At the DFT (LDA) level, the magnesium zinc oxide Mg₃ZnO₄ (Pm3̄m) shows a modulus of rigidity (Hill average) of 119.9 GPa, an E_VRH of 295.0 GPa, a relative total energy (R3̄m phase taken as zero) of -4.63 meV atom⁻¹, a Hill-averaged Poisson ratio of 0.230 and a longitudinal wave velocity of the polycrystalline aggregate of 8.616 km/s.
According to MACE-MPA-0 (machine-learned potential), the barium zirconium lead oxide Ba₂ZrPbO₆ (P4/mmm) has a modulus of rigidity (Hill average) of 67.10 GPa, an E_VRH of 170.7 GPa, an elastic modulus C11 of 213.8 GPa, an elastic modulus C12 of 89.29 GPa, an elastic modulus C13 of 70.44 GPa and an elastic modulus C33 of 232.7 GPa.
According to GFN1-xTB (tight binding), As₂In₃P (C222) has a modulus of rigidity (Hill average) of 16.71 GPa, an E_VRH of 45.72 GPa, a highest phonon frequency at q = 0 for the cell used in the calculation of 331.3 cm^-1, an energy difference ΔE with respect to the C2221 ordered configuration of 0.188 meV atom⁻¹, a Hill-averaged Poisson ratio of 0.368 and a theoretical Vickers hardness (Hv, empirical model) of 2.524 GPa.
At the GFN1-xTB (tight binding) level, wurtzite BP (P63mc) shows a modulus of rigidity (Hill average) of 137.0 GPa, an E_VRH of 321.0 GPa, an elastic modulus C11 of 360.8 GPa, an elastic modulus C12 of 76.54 GPa, an elastic modulus C13 of 43.34 GPa and an elastic modulus C33 of 417.3 GPa. In experiments on BP (F-43m), the shear modulus is 136 GPa and the Young's modulus is 324 GPa.
At the EAM (force field) level, Cu3Au-type Au₃Fe (remark: not the ground state) shows a modulus of rigidity (Hill average) of 46.67 GPa, an E_VRH of 128.9 GPa, an elastic modulus C11 of 218.1 GPa, an elastic modulus C12 of 162.0 GPa, an elastic modulus C44 of 65.65 GPa and a Hill-averaged Poisson ratio of 0.381.
At the DFT (PBEsol) level, the aluminum nitride AlN (F4̄3m) shows a modulus of rigidity (Hill average) of 119.5 GPa, an E_VRH of 299.5 GPa, an elastic modulus C11 of 287.9 GPa, an elastic modulus C12 of 159.0 GPa and an elastic modulus C44 of 180.6 GPa. In the lab, AlN (P63mc) shows a shear modulus of 135 GPa (isotropic average of measured elastic constants). In the lab, AlN (hexagonal, P63mc) shows a Young's modulus of 350 GPa (ceramic).
According to GFN1-xTB (tight binding), C₄GeSi₃ (P3m1) (on the lattice of SnSi3C4) has a modulus of rigidity (Hill average) of 126.0 GPa, an E_VRH of 306.3 GPa, an elastic modulus C11 of 367.4 GPa, an elastic modulus C12 of 107.8 GPa and an elastic modulus C13 of 66.87 GPa.
At the DFT (r2SCAN) level, cubic GeTe shows a modulus of rigidity (Hill average) of 44.80 GPa, an E_VRH of 104.3 GPa, an elastic modulus C11 of 160.2 GPa, an elastic modulus C12 of -2.55 GPa and an elastic modulus C44 of 29.34 GPa. As measured, GeTe (R3m) has a shear modulus of 23.4 GPa (ultrasonic pulse-echo time of flight) and a Young's modulus of 50.9 GPa (resonant ultrasound spectroscopy at room temperature).
According to MACE-MPA-0 (machine-learned potential), Al₅As₄P (I4̄m2) has a modulus of rigidity (Hill average) of 36.92 GPa, an E_VRH of 97.04 GPa, an elastic modulus C11 of 145.7 GPa, an elastic modulus C12 of 45.41 GPa, an elastic modulus C13 of 71.71 GPa and an elastic modulus C33 of 114.5 GPa.
At the PET-MAD-S 1.6 (machine-learned potential) level, As₃Lu₄P (Pm3̄m) shows a modulus of rigidity (Hill average) of 70.07 GPa, an E_VRH of 166.7 GPa, an elastic modulus C11 of 211.3 GPa, an elastic modulus C12 of 28.47 GPa, an elastic modulus C44 of 58.60 GPa and a Hill-averaged Poisson ratio of 0.189.
According to SevenNet-0 (machine-learned potential), GeMg₂O₆Zr (R3) has a modulus of rigidity (Hill average) of 69.87 GPa, an E_VRH of 179.5 GPa, an elastic modulus C11 of 270.8 GPa, an elastic modulus C12 of 121.1 GPa, an elastic modulus C13 of 74.66 GPa and an elastic modulus C33 of 195.5 GPa.
According to PET-OMat-S (machine-learned potential), fcc Fe (Fm3̄m) (remark: not the ground state) has a modulus of rigidity (Hill average) of 99.37 GPa, an E_VRH of 227.1 GPa, an elastic modulus C11 of 165.4 GPa, an elastic modulus C12 of 76.09 GPa and an elastic modulus C44 of 168.4 GPa. In experiments on Fe (Fm-3m), the Young's modulus is 120 GPa (austenite (fcc), 1185 K, dynamic technique), the C11 is 154 GPa (fcc, 1428 K), the C12 is 122 GPa (γ (fcc), single crystal, 1428 K, adiabatic, approximate) and the C44 is 77 GPa (fcc, 1428 K). In experiments on Fe (bcc, Im-3m), the shear modulus is 81 GPa.
According to rigid-ion Morse (force field), GeO₈Sn₃ (Cmmm) has a modulus of rigidity (Hill average) of 127.5 GPa, an E_VRH of 322.6 GPa, a Hill-averaged Poisson ratio of 0.265, a longitudinal wave velocity of the polycrystalline aggregate of 7.645 km/s, a speed of sound (shear waves, polycrystal) of 4.321 km/s and an elastic-constant Debye temperature TD of 637.9 K.
According to MACE-MPA-0 (machine-learned potential), L12 GaPt₃ has a modulus of rigidity (Hill average) of 63.81 GPa, an E_VRH of 174.0 GPa, an elastic modulus C11 of 267.1 GPa, an elastic modulus C12 of 184.9 GPa, an elastic modulus C44 of 85.74 GPa and a Hill-averaged Poisson ratio of 0.363.
At the rigid-ion Morse (force field) level, the cobalt zinc oxide CoZnO₂ (P3m1) shows a modulus of rigidity (Hill average) of 36.15 GPa, an E_VRH of 99.44 GPa, an elastic modulus C11 of 190.8 GPa, an elastic modulus C12 of 123.3 GPa, an elastic modulus C13 of 107.5 GPa and an elastic modulus C33 of 154.2 GPa.
According to MACE-MPA-0 (machine-learned potential), intermetallic YPdZnAl (F4̄3m) has a modulus of rigidity (Hill average) of 7.59 GPa, an E_VRH of 22.17 GPa, an elastic modulus C11 of 117.9 GPa, an elastic modulus C12 of 79.06 GPa, an elastic modulus C44 of 3.56 GPa and a Hill-averaged Poisson ratio of 0.460.